crystal	symmetry	system	lab value	theory	V/N [Å³ per atom]
orthorhombic sodium metaborate	Cmc2₁	+1.5% uniaxial strain along [010]	unstrained NaBO2 (R-3c): volume 11.08 Å³/atom (diffraction)	vdW-DF3-opt2	12.8
monoclinic Ge₂P₃N	P2₁	-	-	PBEsol	16.0
triclinic ordered Cs₀.₂₅Rb₀.₇₅HSe	P1	-	-	r2SCAN	30.7
tetragonal niobium digermanide	I4/mmm	-	-	r²SCAN+SOC	16.3
tetragonal ordered Mg₀.₂₅Cd₀.₂₅Zn₀.₅S	I4̄2m	+1.5% uniaxial strain along [110]	-	r2SCAN	21.8
NbCo2Cu	Fm-3m	+1.5% biaxial strain in the (001) plane	-	SCAN	12.2
trigonal ordered GaSb₀.₇₅As₀.₂₅	P3m1	-	-	LDA	26.4
Ga2Al3PAs4	R3m	-	-	B3LYP	23.2